crystal & symmetry & system & theory & remark & result & expt. \\
\hline
Cd$_3$SnSeTe$_3$ & R3m & - & r²SCAN+D3(BJ) & - & V/N 35.1 A^3/atom & - \\
RhAl$_3$ & Cmcm & - & HSE06 & doubtful: it includes the strain energy of another functional's geometry & formation energy -0.79 eV per atom & - \\
epsilon-InSe & P$\bar{6}$m2 & - & LDA & without LO-TO splitting & ω$_{max}$(Γ) 231 cm-1 & highest zone-centre phonon 226 cm⁻¹ (Raman scattering) \\
YAlF$_6$ & Fm$\bar{3}$m & +1.5% (001) biaxial strain & HISS & - & calculated direct gap E$_g$,dir 10.53 eV; energy relative to the unstrained structure 5.757 meV atom⁻¹; average of the two in-plane principal stresses (tension taken as positive) 3.786 GPa & - \\
LaCo$_2$B$_2$ & I4/mmm & - & r²SCAN+SOC & - & average DOS within approximately ±0.2 eV of the Fermi level 0.409 states/eV per atom & - \\
AlBP$_2$ & R3m & - & r2SCAN & - & V/N 16.0 A^3/atom & - \\
Ag$_3$Pt & I4/mmm & - & r2SCAN & - & V/N 16.6 A^3/atom & - \\
ordered In$_{0.5}$Al$_{0.5}$As$_{0.5}$Sb$_{0.5}$ & Pmm2 & [010] axis strained uniaxially by +1.2% & HSE06 & - & calculated direct gap E$_g$,dir 0.692 eV & - \\
LaYSeP & R3m & - & PBEsol & without LO-TO splitting & ω$_{max}$(Γ) 289 cm-1 & - \\
ZnRhF$_6$ & R$\bar{3}$ & - & HSE06 & - & largest local spin magnetic moment μ$_{spin}$ 0.796 μB & - \\
SrAu$_2$GeS$_2$Se$_2$ & C2 & lattice fixed to that of SrAg$_2$GeS$_2$Se$_2$ & PET-OMat-S (machine-learned potential) & without LO-TO splitting & ω$_{max}$(Γ) 347 cm-1 & - \\
Zn5SSe2Te2 & R3m & - & PBEsol & doubtful & κ$_{ph}$ ∥ c at 300 K 6.341 W/m·K & - \\
HfCuZn$_4$ & P6/mmm & lattice fixed to that of HfPdZn$_4$ & OFR2 & - & calculated E$_g$ 0.00 eV & - \\
SnAs2Te4 & R-3m & - & HSE06 & - & calculated direct gap E$_g$,dir 0.436 eV & - \\
AgCu$_2$Al$_4$ & Cmmm & - & r²SCAN+SOC & - & average DOS within approximately ±0.2 eV of the Fermi level 0.263 states/eV per atom & - \\
HgTe & P3$_2$21 & sheared by +1.2% between the [11$\bar{2}$0] and [0001] axes & TASK & - & calculated direct gap E$_g$,dir 1.467 eV & unstrained HgTe (zincblende, F-43m): band gap 0.0 eV (298 K, zero-gap, direct) \\
Ti2PtAg & P4/mmm & - & PBEsol & - & orientation-averaged ρλ product 6.627 10⁻¹⁶ Ω m²; resistivity–mean free path product in the basal plane 6.557 10⁻¹⁶ Ω m²; ρλ along the c-axis 6.773 10⁻¹⁶ Ω m²; polycrystalline Poisson's ratio ν (Hill average) 0.342; polycrystalline P-wave velocity 4.835 km s⁻¹; S-wave velocity of the polycrystalline material 2.369 km s⁻¹ & - \\
Li$_4$RaSb$_2$ & R$\bar{3}$m & -1% (0001) biaxial strain & HSEsol & without LO-TO splitting & ω$_{max}$(Γ) 383 cm-1 & - \\
ordered MgTe$_{0.75}$Se$_{0.25}$ & Pm$\bar{3}$m & - & r2SCAN & - & refractive index difference n$_e$ − n$_o$ 0.000 & - \\
Ga$_2$TaSbO$_8$ & Cmmm & - & SevenNet-l3i5 (machine-learned potential) & - & softest optical mode frequency at q = 0 (negative if unstable) 86.60 cm-1 & - \\
LaTiAu2Zn & I-4m2 & - & r2SCAN & - & average DOS within approximately ±0.2 eV of the Fermi level 0.940 states/eV per atom & - \\
MgZrPtAg & F$\bar{4}$3m & - & SevenNet-0 (machine-learned potential) & - & polycrystalline P-wave velocity 3.979 km s⁻¹; S-wave velocity of the polycrystalline material 1.499 km s⁻¹; Debye characteristic temperature from elastic data 192.1 K & - \\
GaAl3N4 & Amm2 & -1.5% biaxial strain in the (001) plane, other dimensions held & PBEsol & - & energy relative to the unstrained structure 7.020 meV atom⁻¹; average of the two in-plane principal stresses (tension taken as positive) -7.035 GPa & - \\
TiSe & P$\bar{6}$m2 & - & BEEF-vdW & - & V/N 17.4 A^3/atom & TiSe (P63/mmc): volume 17.06 Å³/atom (diffraction) \\